First-principles data

Within r2SCAN+D3(BJ)-ATM, C₈H₁₈N₂O₄ (C2/m) is found to have an atomic volume of 8.0 Å^3/atom. Measurements on it find a volume of 8.38 Å³/atom (298 K, diffraction).